First-principles data

When Ga3As2Sb [Cmc21] is calculated with HSE06, the calculated smallest direct gap is 0.850 eV. We ran PET-OMat-S (machine-learned potential) on CuHf2P3 [P-4m2] and found that its lowest optical phonon at the zone centre (negative if imaginary) is 49.89 cm⁻¹. We ran r²SCAN on Gd<sub>3</sub>RbNa<sub>2</sub>S<sub>6</sub> [C2/m] and found that its largest spin moment on one atom is 6.997 μB. We ran LDA on Nb<sub>4</sub>AuAlC<sub>2</sub> [P-6m2] and found that its density of states within about 0.2 eV of the Fermi level is 0.379 states/eV per atom. When Na<sub>2</sub>SrPbBr<sub>6</sub> [R3] (same cell size and shape as Na<sub>2</sub>SrPbCl<sub>6</sub>) is calculated with DSH, the calculated smallest direct gap is 5.741 eV. When Ag2CaSiSSe3 [Cm] is calculated with r²SCAN (remark: without LO-TO splitting), the highest zone-center phonon frequency is 486 cm⁻¹. When α-Bi<sub>2</sub>SeO<sub>5</sub> (biaxially strained by +4.5% in the (001) plane) is calculated with rVV10, the calculated smallest direct gap is 2.898 eV. When Ga<sub>2</sub>S<sub>2</sub>Se [I4<sub>1</sub>md] is calculated with PET-MAD-S 1.6 (machine-learned potential), the volume is 24.8 Å³ per atom. We ran CAM-B3LYP on ordered Cd<sub>0.75</sub>Zn<sub>0.25</sub>Se<sub>0.5</sub>Te<sub>0.5</sub> [P3m1] and found that its calculated smallest direct gap is 3.534 eV. We ran HSE06 on CuPSe [Pmn2<sub>1</sub>] and found that its density of states within about 0.2 eV of the Fermi level is 0.282 states/eV per atom. When Ca<sub>2</sub>HfSnO<sub>6</sub> [C2/m] is calculated with LDA (remark: doubtful), the hole mass (harmonic mean over directions) is 2.397 m_e. When CdAl<sub>2</sub>SiN<sub>4</sub> [I-42m] (at 10 gigapascals) is calculated with PBEsol (remark: without LO-TO splitting), the highest zone-center phonon frequency is 879 cm⁻¹. We ran HSE06 on MgCu<sub>2</sub>O<sub>4</sub> [I4<sub>1</sub>/a] (remark: doubtful: it includes the strain energy of another functional's geometry) and found that its formation energy is -1.02 eV per atom. We ran AM05 on ScPt2Sn [P4/mmm] and found that its volume is 17.4 Å³ per atom. In the lab, ScPt2Sn (Fm-3m) shows a volume of 17.28 Å³/atom (diffraction). When LuTaO4 [I41/a] is calculated with DD-RSH-CAM, the calculated band gap is 7.39 eV. When ThSF2 [Pmmn] is calculated with r²SCAN, the lowest optical phonon at the zone centre (negative if imaginary) is 71.90 cm⁻¹.